First-principles data

CuFe2O2F4 (space group P42/mnm) by r2SCAN+rVV10 -> bulk modulus B 155 GPa
Ca5CAs2 (space group Pbam) by r²SCAN -> volumetric mass density 3.13 g cm⁻³, E_compound − E_competing phases 87 meV atom⁻¹, cohesive energy Ec 3.82 eV/atom
Ta4As3 (space group I-43d) by r²SCAN -> formation energy per atom -0.38 eV/atom
GeSe3 (space group P43) by r²SCAN -> volume per atom 27.9 Å^3/atom
Cu2PSe4 (space group I-42m) by r2SCAN+rVV10 -> volume per atom 21.9 Å^3/atom
Cu3MnO4 (space group Cc) by r2SCAN+U -> shear modulus G 41 GPa, modulus of elasticity 113 GPa
BaCuGaP2 (space group Imma) by HSE06 -> calculated electronic band gap 0.40 eV
LaNi2Au3Sb4 (space group Pm) by r2SCAN+rVV10 -> volumetric mass density 10.64 g cm⁻³, E_compound − E_competing phases 95 meV atom⁻¹, cohesive energy Ec 4.05 eV/atom, electronic density of states at the Fermi level N(EF) 0.37 per eV per atom
TiV2O6 (space group C2/m) by r2SCAN+U -> volumetric mass density 3.42 g cm⁻³, E_compound − E_competing phases 28 meV atom⁻¹
Mg8GeSi3O16 (space group P-4m2) by r²SCAN -> magnetic moment per atom 0.00 μB/atom
B1 BaSe, spin-unpolarized by r²SCAN -> volume per atom 36.7 Å^3/atom [experiment: BaSe (Fm-3m): volume 35.94 Å³/atom (diffraction)]
Cu3VO4 (space group I-42m) by r2SCAN+U -> formation energy per atom -1.28 eV/atom
Hf2V2C3 (space group C2/m), (201) slab by r²SCAN -> surface energy σ 2.45 J m-2
NiTiMoO6 (space group P-421m) by r2SCAN+U (remark: the magnetic order is undecided) -> magnetic moment per atom 0.22 μB/atom
YGaO2 (space group P21/m) by r²SCAN -> magnetic moment per atom 0.00 μB/atom
La2MgGeO6 (space group P21/c) by HSE06 -> calculated smallest direct gap 5.84 eV